Computed values

In2Al2As3Sb in Amm2; PBE; calculated electronic band gap: 0.25 eV
MgI2, sheet; TPSS; calculated electronic band gap: 3.92 eV
beta-GaAlO3 in C2/m, (100) surface, 11.8 Å film; vdW-DF; calculated electronic band gap: 3.07 eV; vs measured: GaAlO3 (alloy, R-3c): band gap = 6.45 eV (film, XPS energy-loss onset)
tetragonal Ba2ZrPbO6 in P4/mmm; HSE06@PBE; calculated electronic band gap: 1.60 eV
delafossite CuInO2 in R-3m; r²SCAN; calculated electronic band gap: 0.68 eV
rhombohedral La2WO6 in R-3; HSE06@PBE; calculated electronic band gap: 4.85 eV
Ag2CuAl2 in C2/m, (001) surface, 13.9 Å film; PBE+D3(BJ); calculated electronic band gap: 0.00 eV
Mo, (001)-oriented slab, approx. thickness 8 Å, Ag instead of the outermost Mo; PBE; calculated electronic band gap: 0.00 eV
zircon-type HfSiO4; PBE; calculated electronic band gap: 5.36 eV; vs measured: HfSiO4 (amorphous): band gap = 6.0 eV
orthorhombic ordered Li4Si0.5Ge0.5O4 in Amm2; LDA; calculated electronic band gap: 4.61 eV
trigonal ordered Cd0.5Zn0.5S0.75Te0.25 in P3m1, (11-20) facet, thickness t = 10.1 Å; r²SCAN; calculated electronic band gap: 1.63 eV
ilmenite NiTiO3 in R-3, (0001) surface, 18.4 Å film; PBE (remark: doubtful: the gap is so narrow that the bands may be crossed or inverted); calculated electronic band gap: 0.03 eV
scheelite-type AgReO4, (001) facet, thickness t = 5.8 Å; PBE0@PBE; calculated electronic band gap: 4.50 eV
trigonal ordered In0.5Ga0.5As0.5P0.5 in P3m1, (11-20) facet, thickness t = 8.3 Å; PBE0@PBE; calculated electronic band gap: 2.62 eV
monoclinic HfO2, (001) facet, thickness t = 10.3 Å; PW91; calculated electronic band gap: 3.79 eV; vs measured: bulk HfO2 (monoclinic, P21/c): band gap = 5.8 eV
trigonal Cu2HfP2 in P-3m1; PBE; calculated electronic band gap: 0.00 eV